First-principles data

Within HSE, SrAg2PbS4 (space group No. 23) (cell parameters taken from SrAg2GeS4) is found to have a D(E) averaged from about 0.2 eV below to about 0.2 eV above EF of 0.331 states/eV per atom.
Zr3W2AlC2 (space group No. 156) was studied in DFT-LDA, where its D(E) averaged from about 0.2 eV below to about 0.2 eV above EF equals 0.756 states/eV per atom.
Within r²SCAN, Ga3Al2AsBi4 (space group No. 44) (cell parameters taken from Ga3Al2AsSb4) is found to have a D(E) averaged from about 0.2 eV below to about 0.2 eV above EF of 0.017 states/eV per atom.
Within DFT-LDA, SnSi7 (space group No. 156) (ε_biax = +2.4% in the (0001) plane) is found to have a D(E) averaged from about 0.2 eV below to about 0.2 eV above EF of 0.098 states/eV per atom, a ΔE vs. the undeformed cell of 14.11 meV/atom and a mean in-plane normal stress in the tension-positive convention of 4.284 GPa.
Within HSEsol+SOC, MgTi2Zn (space group P4mm) is found to have a D(E) averaged from about 0.2 eV below to about 0.2 eV above EF of 0.503 states/eV per atom and a mean carrier speed at the Fermi energy of 4.294 10⁵ m/s.
TiZr3N4 (space group No. 47) was studied in HSE, where its D(E) averaged from about 0.2 eV below to about 0.2 eV above EF equals 0.308 states/eV per atom.
Si7C (space group P-4m2) (at 10 GPa) was studied in r²SCAN+D3(BJ), where its D(E) averaged from about 0.2 eV below to about 0.2 eV above EF equals 0.038 states/eV per atom.
ScRh2In (space group Fm-3m) was studied in HSE, where its D(E) averaged from about 0.2 eV below to about 0.2 eV above EF equals 0.134 states/eV per atom.
Within HISS, Ga3AlSbN3 (space group Pm) is found to have a D(E) averaged from about 0.2 eV below to about 0.2 eV above EF of 0.122 states/eV per atom.
Within rVV10, Ga2Al3N3P2 (space group R3m) (at 2.5 GPa) is found to have a D(E) averaged from about 0.2 eV below to about 0.2 eV above EF of 0.078 states/eV per atom.
Within AM05+SOC, 1T-vanadium(IV) selenide (under uniaxial strain of +2% in the [0001] direction, other dimensions fixed) is found to have a D(E) averaged from about 0.2 eV below to about 0.2 eV above EF of 0.612 states/eV per atom, a maximum site-projected spin moment of 0.651 μ_B and a maximum absolute m_orb over all atomic sites of 0.006 μ_B.
Within HISS+SOC, MgZr3N (space group No. 221) is found to have a D(E) averaged from about 0.2 eV below to about 0.2 eV above EF of 0.415 states/eV per atom.
Pt2Au3 (space group R-3m) was studied in r²SCAN+rVV10, where its D(E) averaged from about 0.2 eV below to about 0.2 eV above EF equals 0.433 states/eV per atom.
CoNi (space group No. 166) was studied in optB86b-vdW, where its D(E) averaged from about 0.2 eV below to about 0.2 eV above EF equals 1.118 states/eV per atom, its mean carrier speed at the Fermi energy equals 3.337 10⁵ m/s, its spin polarisation of the electronic states near the Fermi level equals -72.11 % and its maximum site-projected spin moment equals 1.618 μ_B. Experimentally, CoNi (alloy, Fm-3m) has an ordered moment of 1.8 μB (for Co, neutron diffuse scattering).
orthorhombic PtSi (space group Pnma) was studied in DFT-LDA, where its D(E) averaged from about 0.2 eV below to about 0.2 eV above EF equals 0.232 states/eV per atom.
Within rev-vdW-DF2, PdInSn (space group No. 216) is found to have a D(E) averaged from about 0.2 eV below to about 0.2 eV above EF of 0.375 states/eV per atom, a mean carrier speed at the Fermi energy of 10.34 10⁵ m/s, an isotropic shear modulus μ (Hill approximation) of 25.65 GPa, an E_VRH of 69.57 GPa, a C11 of 114.2 GPa and a C12 of 63.83 GPa.